crystal; symmetry; case; measured; method; remark; result
GeSi3; Pmmn; (100) surface, 11.7 Å film, hydrogen-capped; -; HISS; -; calculated direct band gap 1.886 eV
Sc2S2Te; #71; -; -; DFT-r2SCAN; -; calculated direct band gap 1.554 eV
FrSnTe3; P-1; -; -; DFT-HSE06; -; "calculated direct band gap 1.661 eV; hole effective mass (harmonic mean over directions) 1.039 m₀"
CaGe2As2; #166; freestanding sheet, 3-layer stack; -; HSEsol; doubtful: the gap is so narrow that the bands may be crossed or inverted; calculated direct band gap 0.263 eV
Cs2BaCd2Se4; #12; -; -; DFT-HSE06; -; calculated direct band gap 2.382 eV
MgSn7O8; #38; freestanding sheet, 1-layer slab; -; DFT (LDA); -; calculated direct band gap 2.742 eV
RbCaCl3(100); #127; 11.0 Å thick film; -; DFT-HSE06; -; calculated direct band gap 6.118 eV
CdZn4O5(100); #82; 14.7 Å thick film; -; optPBE-vdW; -; calculated direct band gap 0.682 eV
Pb5Se2Te3; Immm; (100) surface, 6.7 Å film; -; r2SCAN+rVV10; doubtful: the cells may differ in a second way, such as a distortion that only some of them made, so their differences needn't come from the stated change; calculated direct band gap 0.522 eV
Hf3S4SeTe; Cm; sheet, 1 layer; -; HSE06+D3; -; calculated direct band gap 0.969 eV
CdHg3Te4; R3m; (11-20) surface, 4.6 Å film; -; r2SCAN+D3(BJ)-ATM; -; calculated direct band gap 1.720 eV
GaAl2N3; #9; -; GaAl2N3 (alloy, P63mc): band gap = 4.87 eV (film, optical transmittance and reflectance); DFT-HSE06; -; calculated direct band gap 4.652 eV
SnGeBi2Se5; Cm; (010) surface, 5.8 Å film; -; SCAN+rVV10; -; calculated direct band gap 1.382 eV
HfSSe; #11; -; -; HSE06+D3(BJ); -; "calculated direct band gap 1.509 eV; 50th-percentile optical transition energy 5.064 eV"
LaSF(11-20); #187; 12.3 Å thick film; bulk LaSF (tetragonal, PbFCl type, P4/nmm): optical gap = 3.0 eV (diffuse reflectance); vdW-DF-cx; -; calculated direct band gap 1.892 eV
WTiO4(100); #18; 9.3 Å thick film; -; DFT-r2SCAN; -; calculated direct band gap 0.382 eV
FrPbCO3F(11-20); #187; 8.1 Å thick film; -; N12-SX; doubtful: the cells may differ in a second way, such as a distortion that only some of them made, so their differences needn't come from the stated change; calculated direct band gap 4.906 eV
SrCa8Bi6; #148; -; -; DFT-HSE06; -; "calculated direct band gap 0.922 eV; hole effective mass (harmonic mean over directions) 0.201 m₀"
In3Al2Sb5(100); #44; 4.5 Å thick film; -; DFT-r2SCAN; -; calculated direct band gap 1.600 eV
Sn2Ge3S2Se3(010); #8; 4.0 Å thick film; -; DFT-HSE06; -; calculated direct band gap 1.724 eV
MgZnO2; #26; -; MgZnO2 (alloy, P63mc): band gap = 4.5 eV (film); DFT-r2SCAN; -; calculated direct band gap 2.651 eV
Na4InBr5; I4/m; (100) surface, 19.2 Å film; -; r2SCAN+D4; -; calculated direct band gap 2.693 eV
Cs5AuAs2; #166; -; -; vdW-DF3-opt2; -; calculated direct band gap 1.106 eV
Li2CeN2(10-11); #164; 10.7 Å thick film; -; DFT-r2SCAN; -; calculated direct band gap 1.546 eV
orthorhombic BaCu2Se2(001); -; 10.6 Å thick film; bulk BaCu2Se2 (Pnma): band gap = 1.63 eV (diffuse reflectance); DFT-HSE06; -; calculated direct band gap 1.548 eV
lapieite (CuNiSbS3); -; (010) face, 3.7 Å thick film; -; DFT (LDA); doubtful: the gap is so narrow that the bands may be crossed or inverted; calculated direct band gap 0.234 eV
Li2PbO3; -; (010) film, about 14 Å thick; -; DFT-HSE06; -; calculated direct band gap 2.514 eV
zircon ScVO4; -; -; optical gap = 3.49 eV (77 K, lowest band of the luminescence excitation spectrum); DFT-HSE06; -; calculated direct band gap 4.252 eV
AlSiP3(100); #62; 8.8 Å thick film; -; WC; doubtful: the cells may differ in a second way, such as a distortion that only some of them made, so their differences needn't come from the stated change; calculated direct band gap 0.663 eV
BaZnOS(100); #29; 12.5 Å thick film; -; sX-LDA; -; calculated direct band gap 2.724 eV
Ca2HgI4; #166; freestanding sheet, 1-layer slab; -; HISS+SOC; -; "calculated direct band gap 4.306 eV; hole effective mass (harmonic mean over directions) 2.373 m₀"
Nb2W2O11; #166; -; -; EV93; -; calculated direct band gap 2.587 eV